scandium(III) oxide (space group Ia-3), constrained to the Lu2O3 lattice by PET-MAD-S 1.6 (machine-learned potential) (remark: without LO-TO splitting) => highest phonon wavenumber at q = 0 (without LO–TO splitting) 555 1/cm [lab value: unstrained Sc2O3 (Ia-3): highest zone-centre phonon 669 cm⁻¹ (powder, Raman)]
CaMgFeH6 (space group F-43m) by DFT-PBEsol => lowest zone-centre optic mode frequency (negative when imaginary) 182.4 1/cm, relative permittivity εr (electronic contribution, averaged over directions) 5.431, static refractive index n(0) averaged over directions 2.330, signed birefringence (nε − nω) 0.000
anti-CdCl2-type Cs2O (space group R-3m), +2% biaxial strain in the (0001) plane, other dimensions held by AM05 => energy difference ΔE with respect to the unstrained lattice 2.663 meV per atom, direction-averaged in-plane stress σip (positive for tension) 0.572 GPa
Hf3S4Se2 (space group P3m1) by PBE+D3(BJ) => K0 39 GPa
ω-titanium by spline MEAM (force field) => polycrystalline shear modulus in the Voigt-Reuss-Hill approximation 48.93 GPa, Hill Young's modulus EH 128.0 GPa, total energy relative to the hexagonal close-packed (A3) phase -4.91 meV per atom, Poisson's ratio from the Hill-averaged bulk and shear moduli 0.308, polycrystalline P-wave velocity 6.181 km s⁻¹, transverse wave speed cT in a polycrystalline solid 3.258 km s⁻¹ [lab value: shear modulus 60 GPa (polycrystal, resonant ultrasound), Young's modulus 152 GPa (polycrystal, resonant ultrasound); Ti (P63/mmc): longitudinal speed of sound 6070 m/s (298 K), transverse speed of sound 3.12 km/s; Ti (α hcp, P63/mmc): Poisson's ratio 0.32]
zinc indium telluride (space group I-4) by DFT-PBEsol (remark: without LO-TO splitting) => highest phonon wavenumber at q = 0 (without LO–TO splitting) 182 1/cm [lab value: highest zone-centre phonon 171 cm⁻¹ (far-infrared reflectivity)]
Rh5PtB6 (space group R32), -1% isotropic strain within the (0001) plane by DFT-PBEsol => lattice strain perpendicular to the (0001) planes 1.628 %
WCoGe (space group P-62m), no spin by DFT-PBE => DOS within ~0.4 eV of EF 1.132 states/eV per atom, relative energy (reference: run with ferromagnetic initial moments) 8.09 meV per Co atom
Pb7S5Te2 (space group C2/m), +0.75% axial strain in the [010] direction by DFT-PBEsol => longest S bond length in the first coordination shell 3.073 Å, mean lateral strain ε_lat -0.247 %
Hf3ZrO8 (space group P-1) by DFT-PBE => theoretical E_gap 4.44 eV
LiBiTiSnO6 (space group R3), +0.75% uniaxial strain along [11-20] by HSEsol => theoretical minimum vertical band gap 3.607 eV
cubic strontium titanium oxide (space group Pm-3m), +2% axial strain in the [001] direction by rigid-ion Morse (force field) => energy difference ΔE with respect to the unstrained lattice 2.418 meV per atom, uniaxial stress (+ tensile, − compressive) 3.142 GPa
ThOs2B2 (space group Fddd), +1.5% biaxial strain in the (010) plane by SevenNet-l3i5 (machine-learned potential) => lowest zone-centre optic mode frequency (negative when imaginary) 47.36 1/cm
strontium tin oxide (space group Imma) by rigid-ion Morse (force field) => cell volume per atom 13.4 Å3/atom [lab value: SrSnO3 (Pnma): volume 13.13 Å³/atom (diffraction)]
hafnium zirconate (space group Pc), +1% isotropic strain within the (001) plane by DFT-PBE => theoretical E_gap 3.95 eV
GaAl2As3 (space group I-4m2), +2% isotropic strain within the (001) plane by MACE-MPA-0 (machine-learned potential) => energy difference ΔE with respect to the unstrained lattice 5.246 meV per atom, direction-averaged in-plane stress σip (positive for tension) 1.737 GPa